Simulation summary

Formula & Symmetry & System & Method & Calculated E_gap [eV] & measured \\
\hline
Ca3InN3 & Cmcm & - & DFT (r2SCAN) & 0.42 & - \\
CuZrP2 & P4/nmm & (100) surface, 5.3 Å thick film & BLYP & 0.00 & - \\
LaGa4Al & Cmcm & (110) surface, 4.3 Å film & DFT (PBEsol) & 0.00 & - \\
Li2WPd9 & P4/mmm & - & hybrid DFT (HSE06) & 0.00 & - \\
tellurium dioxide & Fdd2 & (010) surface, 10.6 Å thick film & PBEsol+D3(BJ) & 3.17 & bulk TeO2 (P41212): band gap 3.58 eV (powder, 295 K, diffuse reflectance) \\
Ca2MnI6 & P-31m & 2D slab, 2-layer & r2SCAN+rVV10 & 2.95 & - \\
BaScAgS2Se & Cmcm & (110) surface, 11.5 Å thick film & DFT (r2SCAN) & 1.75 & - \\
ScGaAl & Pnma & (010) surface, 8.1 Å thick film & DFT-LDA & 0.00 & - \\
cubic potassium hexabromoiridate(IV) & - & (111) surface, 11.7 Å thick film & hybrid DFT (HSE06) & 0.00 & - \\
TiAg2Cu3Al4 & Cm & (010) surface, 6.2 Å film & WC & 0.00 & - \\
Pd3Ni7 & C2/m & (100) surface, 6.4 Å thick film & hybrid DFT (HSE06) & 0.00 & - \\
Ni2In3 & P-3m1 & (11-20) surface, 4.4 Å film & hybrid DFT (HSE06) & 0.00 & - \\
IrZn2Ge & P6_3/mmc & (0001) surface, 4.1 Å thick film & LDA+SOC & 0.00 & - \\
LaRuSbO6 & P312 & (11-20) surface, 5.3 Å thick film & hybrid DFT (HSE06) & 1.60 & - \\
RbCdGeAs2 & P-1 & (001) surface, 12.2 Å thick film & DFT (PBEsol) & 1.06 & - \\
MgScCu2 & Fm-3m & (110) surface, 6.7 Å film & hybrid DFT (HSE06) & 0.00 & - \\
Y3C & R-3m & (11-20) surface, 3.5 Å film & r2SCAN+SOC & 0.00 & - \\
Mg2LaSnGe & I4mm & - & DFT-LDA & 0.00 & - \\
CrAl & P4/nmm & (001) surface, 11.6 Å film & hybrid DFT (HSE06) & 0.00 & - \\
Mo2Te2SeS & - & 2D slab & sX-LDA & 1.53 & - \\
KCuO2 & Cmcm & (100) surface, 6.7 Å film & HSEsol & 2.11 & - \\
LiMgPdSn-type TiFeCoSn & - & - & PBEsol+DMFT & 0.00 & - \\
NbCuTe2 & P21/m & (010) surface, 5.7 Å film & DFT (PBEsol) & 0.18 & - \\
KAuC2 & P42/mmc & - & hybrid DFT (HSE06) & 3.14 & - \\